{"compound": "chalcopyrite MgGeP₂", "system": "pair: Ge Mg", "method": "a learned potential", "cost of the cheapest exchange of two atoms by a learned potential, in cells that it relaxed and DFT didn't [eV]": 1.70, "height of the lowest other order in the smallest cells, or in any if it lies clearly below the crystal, by a learned potential, in cells that it relaxed and DFT didn't [meV per atom]": 51}
{"compound": "Ti₃Ge", "space_group": "P6₃/mmc, No. 194", "method": "PBEsol", "volume [Å³/atom]": 16}
{"compound": "La₃Co₂Sn₇", "space_group": "Cmmm, No. 65", "system": "gap: HSE06, wavelength: 193, period: 100, width: 30, height: 150", "method": "an index that was given by hand", "remark": "with an index that was given by hand", "wire-grid extinction ratio at 193 nm [dB]": 8.5, "wire-grid transmittance at 193 nm [%]": 27, "film's refractive index n at 193 nm": 0.71, "film's extinction coefficient k at 193 nm": 2.12}
{"compound": "Li2CeP2", "space_group": "P-3m1", "method": "r2SCAN+rVV10", "magnetic moment [μB/atom]": 0.0}
{"compound": "CaGa₂O₄", "space_group": "Pna2₁, No. 33", "method": "r2SCANh", "volume [Å³/atom]": 13, "expt.": "volume = 12.69 Å³/atom (diffraction)"}
{"compound": "SrIr₃Ga₂", "space_group": "P6/mmm, No. 191", "method": "r2SCAN, for the best-conducting or the mean polarisation", "remark": "above a zero of ε1 at 5.15 eV that is too damped to count", "energy of the lowest plasmon for the best-conducting or the mean polarisation [eV]": 14.37}
{"compound": "ZrGe2", "space_group": "Cmcm", "method": "phonons alone in r2SCAN, at 300 K", "mean free path of electrons at 300 K in r2SCAN, with any correction for spin-orbit coupling [nm]": 10.4, "phonon-limited resistivity at 300 K [μΩ cm]": 26.76, "expt.": "resistivity = 126 μΩ cm (polycrystal, hot-pressed)"}
{"compound": "(101̄1) CaCu5-type LaNi₅ surface", "method": "r²SCAN", "surface energy [J/m2]": 1.9}